r2SCAN predicts that Sn₄Pb₃Tl₂Cs₆ (space group P1, #1) (non-spin-polarized) has a formation energy per atom of -0.33 eV per atom.
r2SCAN+rVV10 gives RbLi2InBr4 (space group Amm2) a ρ of 3.73 g/cm³, an energy above the convex hull of competing phases of 32 meV per atom and a cohesive energy Ec of 3.10 eV per atom.
r2SCAN+U fit to orders, Monte Carlo predicts that CoCrO(AsO4) (space group C2/c) (transition: Néel) has a Néel temperature from energy mapping of 38 K.
r2SCAN predicts that MnCuTlSe₂ (space group I4̄m2, #119) has a calculated minimum vertical gap between the valence and conduction bands of 1.37 eV.
r2SCAN gives U₂CAs (space group R3̄m, #166) a total magnetic moment per atom of 0.00 μB per atom.
In the lab, HgIBr (alloy, Cmc21) shows a band gap of 2.7 eV (approximate absorption edge from UV-vis diffuse reflectance). HSE06 gives HgIBr (space group Cmc2₁, #36) a calculated minimum vertical gap between the valence and conduction bands of 3.20 eV.
r2SCAN gives PtMnO₄ (space group Fdd2, #43) a maximum altermagnetic splitting ΔE_max of 0.38 eV, an average AM spin splitting of 0.061 eV and an energy by which the lowest altermagnetic ordering is favored over its best non-AM competitor of 3.3 meV per magnetic atom.
PBEsol predicts that Ra2AcNbO6 (space group C2/m) has a ρ of 8.51 g/cm³.
r2SCAN predicts that Co₂LuB₆ (space group Immm, #71) has a formation energy per atom of -0.44 eV per atom.
PBE predicts that CrFeCaO₄ (space group Imma, #74) has an atomic volume of 11.8 Å^3/atom.
r2SCAN predicts that KTlF4 (space group P4/mmm) has a formation energy per atom of -2.38 eV per atom.
HSE06, on the structure from r2SCAN gives BeNaAs (space group P6₃/mmc, #194) a HSE06 electronic dielectric constant of 7.07.
r2SCAN gives CdBaH₄ (space group Cc, #9) a total magnetic moment per atom of 0.00 μB per atom.
HSEsol predicts that Al₂CdLi₂Te₅ (space group Cm, #8) has a formation energy per atom of -0.76 eV per atom.
r2SCAN+rVV10 predicts that MoBS₃ (space group P3̄m1, #164) has a calculated energy band gap of 1.10 eV.
r2SCAN+rVV10 predicts that CrCsAs (space group P4/nmm, #129) has a total magnetic moment per atom of 0.00 μB per atom.
r2SCAN predicts that FeMn₈Ge (space group P2₁, #4) has an atomic volume of 13.9 Å^3/atom.
PBE gives WLuO₄Cl (space group C2/m, #12) a formation energy per atom of -2.57 eV per atom.
r2SCAN gives Au₃La (space group Cmcm, #63) a bulk elastic modulus of 100 GPa.
r2SCAN+U gives Pd₃MnO₆ (space group Cmmm, #65) a maximum local moment m_max of 4.20 μ_B, a magnetization of 0.00 T and an energy gain of the FM state over the most stable alternative spin configuration of -30 meV per magnetic atom.
r2SCAN predicts that RhRuP₂O₈ (space group C2/m, #12) (remark: the magnetic order is undecided) has a total magnetic moment per atom of 0.08 μB per atom.
HSE06 predicts that Ag2ZnSnTe4 (space group I-4) has a calculated energy band gap of 0.88 eV.
r2SCAN predicts that Fe₂ZnRb₂S₄ (space group P4₂/nnm, #134) has an atomic volume of 23.5 Å^3/atom.
r2SCAN predicts that Mn₂GeO₆ (space group P4₂/mnm, #136) has a ρ of 5.56 g/cm³ and a cohesive energy Ec of 4.98 eV per atom.